In the lab, unstrained MgSiAs2 (I-42d) shows an optical gap of 1.83 eV (at an unstated temperature). When chalcopyrite MgSiAs2 (I-42d) (-4.5% biaxial strain in the (100) plane, other dimensions held) is calculated with GGA-PBEsol, the calculated smallest direct gap is 0.755 eV.
We ran HSE on monoclinic HfSn2TiS8 (#12) (+2.4% isotropic strain within the (001) plane) and found that its calculated smallest direct gap is 0.791 eV, its strain energy is 7.646 meV atom⁻¹ and its mean in-plane stress (negative in compression) is 2.343 GPa.
When In5Ga2AsSb6 (R3m) is calculated with revPBE0, the calculated smallest direct gap is 0.559 eV.
When trigonal YGaN2 (#156) is calculated with GW (G0W0 from PBE), the calculated smallest direct gap is 2.272 eV.
When Ag2SiO3 (P212121) is calculated with vdW-DF3-opt1, the calculated smallest direct gap is 0.684 eV.
Experimentally, NaNbO3 (Pbcm) has a smallest direct gap of 4.45 eV (295 K, spectroscopic ellipsometry). When T1-phase NaNbO3 (Cmcm) is calculated with WC, the calculated smallest direct gap is 1.801 eV.
As measured, Ag2CdGeS4 (orthorhombic, Pna2_1, Pna21) has a band gap of 2.32 eV. We ran GGA-PBEsol on Ag2CdGeS4 (I-42m) and found that its calculated smallest direct gap is 0.400 eV.
We ran HSE on monoclinic Y2SnGeO7 (#8) and found that its calculated smallest direct gap is 5.370 eV.
We ran r²SCAN on rhombohedral Lu6TeO12 (#148) and found that its calculated smallest direct gap is 3.269 eV.
When tetragonal AuHg2GaS4 (#121) is calculated with HSE, the calculated smallest direct gap is 0.583 eV.
When rhombohedral SrBi2TiO6 (#146) is calculated with r²SCAN, the calculated smallest direct gap is 3.297 eV.
We ran HSE on monoclinic Lu4AlSiNO8 (#14) and found that its calculated smallest direct gap is 5.260 eV, its G_Hill is 72.13 GPa, its Hill-averaged Young's modulus is 187.0 GPa, its Poisson's ratio (Hill) is 0.297, its speed of sound (longitudinal, polycrystalline) is 5.696 km s⁻¹ and its polycrystalline shear wave velocity is 3.063 km s⁻¹.
We ran revPBE0+SOC on orthorhombic C8O4Se2 (#29) and found that its calculated smallest direct gap is 3.042 eV.
When tetragonal Hf3GeO8 (#121) is calculated with HISS+SOC, the calculated smallest direct gap is 7.492 eV, the G_Hill is 55.67 GPa, the Hill-averaged Young's modulus is 155.2 GPa, the single-crystal elastic constant C11 is 414.0 GPa, the single-crystal elastic constant C12 is 242.7 GPa and the single-crystal elastic constant C13 is 129.6 GPa.
We ran HSE03 on Sc4TeSe5 (C2) and found that its calculated smallest direct gap is 1.550 eV and its median of the optical transition energies is 3.968 eV.
When monoclinic C16H6Cl2N4 (#14) (pressure: 1.5 GPa) is calculated with DSH, the calculated smallest direct gap is 3.219 eV.
When Sc0.20Al0.80N (wurtzite, P63mc) is measured, the band gap is 5.4 eV (film, optical absorption). When orthorhombic ScAl4N5 (#44) is calculated with HSE, the calculated smallest direct gap is 3.998 eV.
When rhombohedral CaIn2PbCl6 (#146) is calculated with GGA-PBEsol, the calculated smallest direct gap is 3.272 eV.
When monoclinic Pb8S5SeTe2 (#10) (+4.5% uniaxial strain parallel to [001]) is calculated with r²SCAN, the calculated smallest direct gap is 0.427 eV.
When Pb2LiCuS2F2 (P-4m2) (-3.6% biaxial strain in the (001) plane) is calculated with HSE, the calculated smallest direct gap is 2.491 eV, the directional harmonic mean hole mass ⟨1/m_h*⟩⁻¹ is 0.767 m₀, the strain energy is 16.65 meV atom⁻¹ and the mean in-plane stress (negative in compression) is -4.045 GPa.
We ran HSE on rhombohedral MgPb5Se6 (#155) and found that its calculated smallest direct gap is 1.749 eV and its median of the optical transition energies is 3.916 eV.
When monoclinic TeAsI (#11) is calculated with evGW@r2SCAN, the calculated smallest direct gap is 1.435 eV.
When CdZnGe2As4 (I-4) (+1.6% uniaxial strain along [001], other dimensions held) is calculated with HSE, the calculated smallest direct gap is 0.650 eV, the strain energy is 1.816 meV atom⁻¹ and the uniaxial tensile stress (negative in compression) is 1.505 GPa.
When triclinic Y4In3GaO12 (#2) is calculated with HSE, the calculated smallest direct gap is 4.406 eV.